Simulation summary

Sr₂NbSnO₆ (I4/m, No. 87) by GGA-PBEsol → density of states within about 0.2 eV of the Fermi level 0.187 states/eV per atom
ZrSiCSn (P3m1, No. 156) by GGA-PBE → density of states within about 0.2 eV of the Fermi level 0.403 states/eV per atom
RuNi3Si4 (Pm), +0.5% biaxial strain in the (001) plane by GGA-PBE → density of states within about 0.2 eV of the Fermi level 0.234 states/eV per atom, energy relative to the unstrained cell 0.610 meV/atom, mean in-plane stress, positive in tension 1.508 GPa
Fe₅Pt₃ (Im3̄m, No. 229) by GGA-PBEsol → density of states within about 0.2 eV of the Fermi level 1.318 states/eV per atom, spin polarisation near the Fermi level -78.27 %, largest spin moment on one atom 2.905 μB
Sr₂CuWO₆ (Fm3̄m, No. 225), at a pressure of 2 GPa by r²SCAN → density of states within about 0.2 eV of the Fermi level 0.197 states/eV per atom, spin polarisation near the Fermi level -100 %, largest spin moment on one atom 0.672 μB [lab value: Sr2CuWO6 (I4/m): ordered moment = 0.57 μB (for Cu, at 3 K, by neutron diffraction, on a powder)]
MnFe₄Co₃ (Pm, No. 6), under uniaxial strain of -1.5% in the [001] direction, other dimensions fixed by LDA → density of states within about 0.2 eV of the Fermi level 1.294 states/eV per atom, spin polarisation near the Fermi level -3.61 %, largest spin moment on one atom 2.375 μB
Ta2SiSe2, sheet, on the lattice of Ta2SiS2 by PBE+rVV10L → density of states within about 0.2 eV of the Fermi level 0.330 states/eV per atom
RuCu₂ (Fm3̄m, No. 225), lattice fixed to that of CoCu₂ by r²SCAN (remark: doubtful) → density of states within about 0.2 eV of the Fermi level 0.380 states/eV per atom, spin polarisation near the Fermi level -46.91 %
NbMoN2 (P-6m2), at 7.5 GPa by r2SCAN+rVV10 → density of states within about 0.2 eV of the Fermi level 0.421 states/eV per atom, mean Fermi velocity 5.099 10⁵ m/s
TaNbAsP (Imm2), +2.4% biaxial strain in the (001) plane by rSCAN → density of states within about 0.2 eV of the Fermi level 0.172 states/eV per atom
GaInY₂As₄ (P4/mmm, No. 123) by LAK → density of states within about 0.2 eV of the Fermi level 0.351 states/eV per atom
NbWMoSi6 (Fmm2), +2.4% biaxial strain in the (001) plane, other dimensions held by revTPSS → density of states within about 0.2 eV of the Fermi level 0.303 states/eV per atom
ZnTe (P6₃/mmc, No. 194), lattice fixed to that of MnTe by LDA → density of states within about 0.2 eV of the Fermi level 0.317 states/eV per atom, mean Fermi velocity 4.658 10⁵ m/s
Ni₃Pd (Fm3̄m, No. 225) by GGA-PBE → density of states within about 0.2 eV of the Fermi level 1.623 states/eV per atom, mean Fermi velocity 2.198 10⁵ m/s, spin polarisation near the Fermi level -74.75 %, largest spin moment on one atom 0.737 μB
TiRuNiPt (P4mm, No. 99) by GGA-PBE → density of states within about 0.2 eV of the Fermi level 1.066 states/eV per atom, mean Fermi velocity 2.147 10⁵ m/s
Au (Fm-3m), -1.5% biaxial strain in the (001) plane by GGA-PBEsol → density of states within about 0.2 eV of the Fermi level 0.284 states/eV per atom, mean Fermi velocity 13.41 10⁵ m/s, energy relative to the unstrained cell 1.582 meV/atom, mean in-plane stress, positive in tension -1.103 GPa
Sn₂SSe₂Te (P3m1, No. 156), (0001) biaxial strain, ε = -1% by PBEsol+D3(BJ) → density of states within about 0.2 eV of the Fermi level 0.225 states/eV per atom
fcc Cu, under uniaxial strain of +2.4% in the [111] direction, other dimensions fixed by GGA-PBE → density of states within about 0.2 eV of the Fermi level 0.295 states/eV per atom, mean Fermi velocity 10.95 10⁵ m/s, energy relative to the unstrained cell 4.882 meV/atom, uniaxial stress, positive in tension 4.950 GPa
hexagonal close-packed Ru, (0001) biaxial strain, ε = +0.5% by optB88-vdW → density of states within about 0.2 eV of the Fermi level 0.832 states/eV per atom, mean Fermi velocity 6.675 10⁵ m/s, energy relative to the unstrained cell 1.396 meV/atom, mean in-plane stress, positive in tension 3.007 GPa
CaBGeP (P4/nmm, No. 129) by optB88-vdW (remark: doubtful) → density of states within about 0.2 eV of the Fermi level 0.265 states/eV per atom
TiNiSi₂ (P4/mmm, No. 123) by LDA (VWN) → density of states within about 0.2 eV of the Fermi level 0.473 states/eV per atom, mean Fermi velocity 4.310 10⁵ m/s
CrPtS4 (P2/m) by LAK → density of states within about 0.2 eV of the Fermi level 0.370 states/eV per atom, spin polarisation near the Fermi level 18.67 %, largest spin moment on one atom 2.858 μB
Co₂PdNi (Pmmm, No. 47) by LDA → density of states within about 0.2 eV of the Fermi level 1.233 states/eV per atom, mean Fermi velocity 2.597 10⁵ m/s, spin polarisation near the Fermi level -77.02 %, largest spin moment on one atom 1.861 μB
Ni6GaSn (P-6m2), +3.6% biaxial strain in the (0001) plane, other dimensions held by LDA (remark: doubtful) → density of states within about 0.2 eV of the Fermi level 0.745 states/eV per atom
rock-salt CdTe (Fm-3m), -4.5% biaxial strain in the (001) plane by revPBE → density of states within about 0.2 eV of the Fermi level 0.333 states/eV per atom, mean Fermi velocity 6.378 10⁵ m/s
GaAl₂ (P3̄m1, No. 164) by GGA-PBEsol → density of states within about 0.2 eV of the Fermi level 0.387 states/eV per atom, mean Fermi velocity 14.36 10⁵ m/s
PdNi (P6̄m2, No. 187) by LDA → density of states within about 0.2 eV of the Fermi level 1.968 states/eV per atom, mean Fermi velocity 2.153 10⁵ m/s, spin polarisation near the Fermi level -79.36 %, largest spin moment on one atom 0.792 μB
PdAg₃ (I4/mmm, No. 139) by GGA-PBE → density of states within about 0.2 eV of the Fermi level 0.291 states/eV per atom, mean Fermi velocity 10.03 10⁵ m/s
ordered Ta₀.₅Nb₀.₅Si (R3̄m, No. 166), at a pressure of 10 GPa by r²SCAN → density of states within about 0.2 eV of the Fermi level 0.548 states/eV per atom
PtCu (Pmmn) by RPBE → density of states within about 0.2 eV of the Fermi level 0.768 states/eV per atom, mean Fermi velocity 3.641 10⁵ m/s
LiIn (Pm3̄m, No. 221), lattice fixed to that of LiPb by revPBE+D3(BJ) → density of states within about 0.2 eV of the Fermi level 0.336 states/eV per atom, mean Fermi velocity 12.08 10⁵ m/s, shear modulus (Hill average) 14.23 GPa, Young's modulus (Hill average) 33.92 GPa, elastic constant C11 24.35 GPa, elastic constant C12 15.36 GPa
rock-salt HfN (Fm-3m) by GGA-PBE → density of states within about 0.2 eV of the Fermi level 0.314 states/eV per atom, mean Fermi velocity 10.59 10⁵ m/s, energy relative to the P63/mmc structure -28.44 meV/atom